crystal & space group & system & method & result & measured \\
\hline
Fe3Ge & Pm-3m & -3% uniaxial strain along [111], other dimensions held & r2SCAN & near-Fermi-level density of states (DOS, window half-width ≈ 0.2 eV) 0.419 states/eV per atom; Fermi-surface average of v$_{F}$ 5.049 10⁵ m/s; spin polarization near the Fermi level 8.03 %; largest on-site spin moment 2.694 μB; longitudinal stress in uniaxial tension (+) or compression (−) -10.38 GPa & unstrained Fe3Ge (Pm-3m): ordered moment 2.2 μB (for Fe, by magnetisation measurements) \\
CaAg2 & Imma & -1.5% biaxial strain in the (010) plane & r2SCAN+D3(BJ)-ATM & near-Fermi-level density of states (DOS, window half-width ≈ 0.2 eV) 0.365 states/eV per atom; elastic strain energy 4.188 meV/atom; mean in-plane normal stress in the tension-positive convention -2.077 GPa & - \\
WPd2 & Immm & +3% biaxial strain in the (001) plane, other dimensions held & HSE06 & near-Fermi-level density of states (DOS, window half-width ≈ 0.2 eV) 0.443 states/eV per atom; Fermi-surface average of v$_{F}$ 6.494 10⁵ m/s; elastic strain energy 48.05 meV/atom; mean in-plane normal stress in the tension-positive convention 16.06 GPa & - \\
CuAl3 & Pm-3n & - & rVV10 & near-Fermi-level density of states (DOS, window half-width ≈ 0.2 eV) 0.398 states/eV per atom & - \\